First-principles data

r²SCAN+rVV10 run on RbAuI₂Br (C2/m), non-spin-polarized finished: atomic volume = 36.9 Å³/atom
r2SCAN meta-GGA run on Th₃Os₃Ir₄B₂ (R3m) finished: atomic volume = 16.5 Å³/atom
r2SCAN meta-GGA run on Lu₂O₃ (R3̄c) finished: atomic volume = 13.6 Å³/atom [measured: Lu2O3 (I213): volume 13.94 Å³/atom (diffraction)]
r2SCAN meta-GGA run on Hf₂W₃Re (P6₃/mmc) finished: atomic volume = 17.9 Å³/atom
DFT (PBE) run on CeB₃C (P4/mbm) finished: atomic volume = 9.8 Å³/atom
r2SCAN meta-GGA run on LiHo(CN2)2 (C2/m) finished: atomic volume = 13.7 Å³/atom
DFT (PBE) run on PrRuSi₂ (P2₁/m) finished: atomic volume = 18.9 Å³/atom [measured: volume 18.32 Å³/atom (diffraction)]
r²SCAN+rVV10 run on NaCaOs₄P₄ (P4/mmm) finished: atomic volume = 15.8 Å³/atom
DFT (PBE) run on BaO (P6₃/mmc) finished: atomic volume = 21.3 Å³/atom
r2SCAN meta-GGA run on Sr₂CrRuO₅ (I4mm) finished: atomic volume = 13.1 Å³/atom
r2SCAN meta-GGA run on B₂O₃ (Fdd2) finished: atomic volume = 12.0 Å³/atom [measured: B2O3 (P3121): volume 9.05 Å³/atom (diffraction)]
r2SCAN meta-GGA run on NaBa₂ScO₄ (P4/mmm) finished: atomic volume = 18.7 Å³/atom
r²SCAN+U run on orthorhombic perovskite CeLuO₃ finished: atomic volume = 14.4 Å³/atom
DFT (PBE) run on Hf₃GaC (Pm3̄m) finished: atomic volume = 17.6 Å³/atom
HSE06 hybrid DFT run on LiCaBi (P-62m) finished: atomic volume = 26.5 Å³/atom
DFT (PBE) run on Li₂SnSe₃ (Cc) finished: atomic volume = 26.4 Å³/atom [measured: volume 25.08 Å³/atom (173 K, diffraction)]
r2SCAN meta-GGA run on La2C2Sb (C2/m) finished: atomic volume = 24.2 Å³/atom
r²SCAN+rVV10 run on Tl₂Pt₃S₄ (P2/m) finished: atomic volume = 21.2 Å³/atom
r²SCAN+D4 run on TaNb₂Br₇ (I4/mmm), non-spin-polarized finished: atomic volume = 28.9 Å³/atom
r2SCAN meta-GGA run on Sc4Be3Ge4 (R3m) finished: atomic volume = 16.5 Å³/atom
r2SCAN meta-GGA run on CoSc₄Cl₅ (C2/m) finished: atomic volume = 22.1 Å³/atom
DFT (PBE) run on LaTaON₂ (Pna2₁) finished: atomic volume = 13.5 Å³/atom
DFT (PBE) run on NaMgBi (Pnma) finished: atomic volume = 28.7 Å³/atom
r2SCAN meta-GGA run on Li₃Ca₂Ni₃N₃ (P6̄2m) finished: atomic volume = 14.6 Å³/atom
r2SCAN meta-GGA run on LaNiAl3 (I4mm) finished: atomic volume = 19.2 Å³/atom
r2SCAN meta-GGA run on YbHfTa₃Ge₄ (P2₁) finished: atomic volume = 17.7 Å³/atom
r²SCAN+rVV10 run on KNiAs (P4/nmm) finished: atomic volume = 27.0 Å³/atom
r2SCAN meta-GGA run on LaAuIn (Pnma) finished: atomic volume = 25.6 Å³/atom [measured: LaAuIn (P-62m): volume 24.79 Å³/atom (diffraction)]
DFT (PBE) run on TiTaVB6 (R3m) finished: atomic volume = 8.6 Å³/atom
r²SCAN+rVV10 run on Na2Mg(CO3)2 (R-3) finished: atomic volume = 10.2 Å³/atom [measured: volume 10.52 Å³/atom (diffraction)]
r2SCAN meta-GGA run on LaZn2 (P6/mmm) finished: atomic volume = 22.9 Å³/atom [measured: LaZn2 (Imma): volume 23.00 Å³/atom (diffraction)]
HSE06 hybrid DFT run on Na₂C₂O₅ (Imm2) finished: atomic volume = 12.7 Å³/atom